Computed values

We ran Boltzmann equation in r2SCAN+rVV10, with Hg's mass set to 112.4 on MgHgZn2Se4 in I-42m (temperature: 300, mass of: Hg, mass: 112.4) and found that its share of the lattice thermal conductivity that is tunnelling between modes at 300 K by the Boltzmann equation in r2SCAN, with one element's mass changed is 4.00 %, its share of the heat-carrying phonons' scattering that is by four-phonon collisions at 300 K by the Boltzmann equation in r2SCAN, with one element's mass changed is 26.8 %, its free path beyond which half of the heat is carried at 300 K by the Boltzmann equation in r2SCAN, with one element's mass changed is 32.1 nm, its lattice thermal conductivity along a at 300 K by the Boltzmann equation in r2SCAN, with one element's mass changed is 3.13 W/(m K), its lattice thermal conductivity along b at 300 K by the Boltzmann equation in r2SCAN, with one element's mass changed is 3.13 W/(m K) and its lattice thermal conductivity along c at 300 K by the Boltzmann equation in r2SCAN, with one element's mass changed is 2.43 W/(m K).
When WAl12 in Im-3 is calculated with DFT (r2SCAN), the volume is 16.4 Å³/atom.
We ran DFT (r2SCAN) on Ga3Se4 in Fd-3m and found that its volume is 22.6 Å³/atom.
When moganite (silica) is calculated with r2SCAN+rVV10, the formation energy is -3.05 eV/atom. Experimentally, SiO2 (alpha, P3121) has a formation enthalpy of -910.94 kJ/mol (298 K).
We ran DFT (r2SCAN) on LiCoSbO4 in Imma and found that its net magnetic moment is 0.00 μB/atom.
We ran DFT (r2SCAN) on Ni2Zn3Ge in Fd-3m and found that its volume is 13.0 Å³/atom.
We ran r2SCAN+rVV10 on a Zr2RhCu(012) slab in P2_1/m and found that its work function is 3.98 eV.
When niobium indium carbide MAX phase is calculated with DFT (r2SCAN), the plasma energy in r2SCAN is 4.24 eV, the resistivity at 300 K of a square wire 8 nm wide in r2SCAN is 32.8 μΩ cm, the phonon-limited resistivity at 77 K by Ziman's formula in r2SCAN is 2.84 μΩ cm, the Drude lifetime of the electrons at 300 K in r2SCAN is 11.3 fs, the rise of the phonon-limited resistivity with temperature at 300 K in r2SCAN is 0.402 % per K and the ratio of the highest to the lowest resistivity by direction in r2SCAN is 2.06.
We ran DFT (r2SCAN) on a HfRuGa(11-20) slab in P-62m and found that its surface energy is 2.38 J/m2.
We ran r2SCAN+U, with HSE06's ε∞ on CaLaFeSnO6 in P2_1 and found that its largest longitudinal piezoelectric voltage coefficient is 16.3 mV m/N, its largest coupling of a longitudinal thickness vibration is 1.0 %, its largest coupling of a shear thickness vibration is 1.9 % and its largest harvesting figure e31,f²/ε is 1.1 GPa.
We ran r2SCAN+rVV10 on zinc-blende HgSe in F-43m and found that its density is 8.00 g/cm³, its energy above competing phases is 24 meV/atom, its cohesive energy is 1.95 eV/atom and its states at Fermi level is 0.01 per eV per atom. In the lab, it shows a density of 8.26 g/cm³ (298 K) and a cohesive energy of 80 kcal/mol.
When Li2BeI4 in I-42m is calculated with hybrid DFT (HSE06), the computed least direct gap is 5.31 eV and the computed band gap with spin-orbit coupling is 4.95 eV.
When Cu2In3 in P-3m1 is calculated with DFT (r2SCAN), the root-mean-square Fermi velocity is 11.13 10⁵ m/s, the plasma frequency along a is 7.69 eV, the plasma frequency along b is 7.69 eV and the plasma frequency along c is 7.38 eV.
We ran DFT (r2SCAN) on MnSc2Se4 in Fd-3m and found that its shear modulus is 24 GPa and its Young's modulus is 63 GPa.
We ran r2SCAN+DMFT at 600 K with a fixed double counting on HoMn2Al2C in P4/mmm and found that its resistivity's change with a tenth of the assumed scattering rate is 37 % and its paramagnet's electronic thermal conductivity at 600 K by DMFT is 10.7 W/(m K).
We ran hybrid DFT (HSE06) on BaGa2Se4 in Cccm and found that its formation energy is -1.26 eV/atom.
We ran DFT (r2SCAN) on AgCuHgSiSe4 in I-4 and found that its density is 6.17 g/cm³, its energy above competing phases is 8 meV/atom and its cohesive energy is 3.08 eV/atom.
When MnCu4In in P6_3mc is calculated with DFT (r2SCAN), the bulk modulus is 127 GPa.
When In4SbS3 in I4/mmm is calculated with linear response in PBEsol, the electron-phonon coupling λ is 0.94.
We ran an optimally tuned hybrid (PBE-based) on orthorhombic ZnGeN2 in Pna21 and found that its tuned share of exact exchange at short range is 22.3 % and its spread of the Wannier function that it's tuned on is 1.44 Å².
When BaIn2Te4 in Cccm is calculated with hybrid DFT (HSE06), the least vertical distance from the electrons' band to the next, near its edge, in HSE06, up to 5 eV is 0.85 eV.
When Ca3Ge2P4 in P2_1/c is calculated with DFT (r2SCAN), the volume is 22.7 Å³/atom. As measured, it has a volume of 22.60 Å³/atom (diffraction).
When Na3Ti2Si2O8(PO4) in Cc is calculated with G₀W₀@r2SCAN, the computed least direct gap by G0W0, before the exciton is 5.86 eV.
When Sm3(BO3)S3 in P-1 is calculated with DFT (r2SCAN), the lattice thermal conductivity along a at 300 K by the Boltzmann equation in r2SCAN is 3.70 W/(m K), the lattice thermal conductivity along b at 300 K by the Boltzmann equation in r2SCAN is 2.79 W/(m K), the lattice thermal conductivity along c at 300 K by the Boltzmann equation in r2SCAN is 3.15 W/(m K), the free path beyond which half of the heat is carried at 300 K by the Boltzmann equation in r2SCAN is 44.6 nm, the mean lattice thermal conductivity with one isotope of each element at 300 K by the Boltzmann equation in r2SCAN is 3.25 W/(m K) and the share of the heat-carrying phonons' scattering that is by four-phonon collisions at 300 K by the Boltzmann equation in r2SCAN is 8.0 %.